Calculated properties

Within DFT-PBEsol, Ni3Ag3GaBi (Pmm2) (at 10 GPa) is found to have an a-axis length of 4.323 Å, a b-axis lattice constant of 5.535 Å, a c lattice constant of 4.774 Å, a density of 11.31 g cm⁻³, an average nearest-neighbour interatomic distance of 2.596 Å and a shortest bond length from Ag to its first coordination sphere of 2.587 Å.
Within DFT (LDA), Mg4As2Te (P-6m2) (cell parameters taken from Mg4As2Se) is found to have a calculated minimum direct band gap of 1.006 eV.
Zn3STe2 (I-4m2) was studied in DFT-PBE, where its Voigt–Reuss–Hill shear modulus equals 24.65 GPa, its Hill-averaged Young's modulus equals 63.53 GPa, its elastic constant C11 equals 90.17 GPa, its elastic constant C12 equals 22.25 GPa and its elastic constant C13 equals 39.38 GPa.
MgGeN2 (P3m1) was studied in PBEsol+D3(BJ), where its softest optical mode frequency at q = 0 (negative if unstable) equals 148.6 1/cm.
In3Pb2Se2 (R-3m) was studied in DFT-PBE, where its calculated VBM–CBM gap equals 0.00 eV.
rock salt BaSe was studied in GW (G0W0 from PBE), where its calculated minimum direct band gap equals 3.402 eV. As measured, it has a smallest direct gap of 3.66 eV (NaCl type, single crystal, 2 K, direct gap at X point).
anti-K2NiF4-type Ca4As2O was studied in DFT-PBE, where its directional harmonic mean hole mass ⟨1/mh*⟩⁻¹ equals 0.333 mₑ.
Within PBEsol0, α-PbO2-type TiO2 (ε = +1% along [001], all other strain components zero) is found to have a calculated VBM–CBM gap of 4.86 eV. Measurements on TiO2 (Pbcn) find a band gap of 3.18 eV (powder, nanostructure, valence-loss EELS and UV-VIS diffuse reflectance).
Within DFT-PBEsol, ordered Ga0.25Al0.75S (I-42m) is found to have a cell volume per atom of 19.6 Å3/atom.
Within SevenNet-l3i5 (machine-learned potential), Li4CaN2 (I41/amd) is found to have a cell volume per atom of 13.0 Å3/atom.
Within PW91, SiGa (Pm-3m) is found to have an average electron speed at the Fermi level of 14.77 10⁵ m/s.
MnP-type NiSi (Pnma) (+2.4% biaxial strain in the (001) plane) was studied in DFT-PBEsol, where its maximum distance from Ni to its first-shell neighbors equals 2.711 Å and its out-of-plane strain ε⊥ for the (001) orientation equals -2.476 %.
ordered In0.5Ga0.5As (P3m1) ((11-20) in-plane biaxial strain of +1.5%) was studied in GFN1-xTB (tight binding), where its cell volume per atom equals 25.6 Å3/atom.
Within revTPSS, D022 VNi3 (at a pressure of 8 GPa) is found to have a DOS near EF (about ±0.2 eV) of 0.653 states/eV per atom and an average electron speed at the Fermi level of 2.774 10⁵ m/s.
Within SevenNet-l3i5 (machine-learned potential), TaPO (C2/m) (remark: without LO-TO splitting) is found to have a highest phonon wavenumber at q = 0 (without LO–TO splitting) of 685 1/cm.
Ge2SiC (P-4m2) was studied in PET-MAD-S 1.6 (machine-learned potential), where its cell volume per atom equals 16.4 Å3/atom.
Within PET-OMat-S (machine-learned potential), K4ZnCSe (R3m) is found to have a softest optical mode frequency at q = 0 (negative if unstable) of 59.45 1/cm.
Within HSEsol, ordered W0.5Mo0.5SeTe (P-6m2) is found to have a calculated minimum direct band gap of 0.867 eV.
Within HSE06@PBE, Mg3GeO4 (Cm) (at 6 GPa) is found to have a calculated VBM–CBM gap of 3.21 eV.
Within HSE03, BaBeSe2 (P3m1) is found to have a calculated minimum direct band gap of 2.206 eV.
Within DFT-PBE, omega-Ti is found to have a cell volume per atom of 17.2 Å3/atom. When Ti (P63/mmc) is measured, the volume is 17.64 Å³/atom (diffraction).
ordered Hf0.5Zr0.5SiO4 (I-4) (+1% [001] uniaxial strain) was studied in DFT-PBE, where its directional harmonic mean hole mass ⟨1/mh*⟩⁻¹ equals 1.506 mₑ.
Within MACE-MPA-0 (machine-learned potential), WNb (Pm-3m) (remark: without LO-TO splitting) is found to have a highest phonon wavenumber at q = 0 (without LO–TO splitting) of 212 1/cm.
AgCuCo2F6 (P21/m) was studied in PBE+U, where its maximum spin magnetic moment on a single atom equals 2.780 μ_B.
Li3N (P6/mmm) (under biaxial strain of +2% in the (0001) plane, other dimensions fixed) was studied in GW (G0W0 from PBE), where its calculated VBM–CBM gap equals 1.67 eV. As measured, unstrained Li3N (P6/mmm) has a band gap of 2.2 eV (300 K).
Within PET-OMAD-S (machine-learned potential), Ag2In2Sn (Cm) is found to have a cell volume per atom of 21.6 Å3/atom.
Within DFT-PBEsol, Ag2HgI4 (I-4) is found to have a softest optical mode frequency at q = 0 (negative if unstable) of 28.13 1/cm.
VSiC2 (P3m1) was studied in DFT-PBEsol (remark: doubtful), where its DOS near EF (about ±0.2 eV) equals 0.235 states/eV per atom.
Zr2SiGeTe8 (Pmmm) was studied in DFT-r2SCAN, where its density equals 5.675 g cm⁻³, its average nearest-neighbour interatomic distance equals 2.801 Å, its a-axis length equals 4.060 Å, its b-axis lattice constant equals 9.648 Å, its c lattice constant equals 9.742 Å and its mean Zr-site bond distance (CN = 6) equals 2.856 Å.
Within HSE06@PBE, Zn4S3Se (P3m1) is found to have a calculated minimum direct band gap of 2.470 eV.
ordered Sn0.5Ge0.5O2 (Cmmm) (-1.2% [010] uniaxial strain) was studied in GW (G0W0 from PBE), where its calculated minimum direct band gap equals 2.781 eV.
Within HSE06@PBE, RuO4 (P-43n) (at a pressure of 1 GPa) is found to have a calculated minimum direct band gap of 3.632 eV.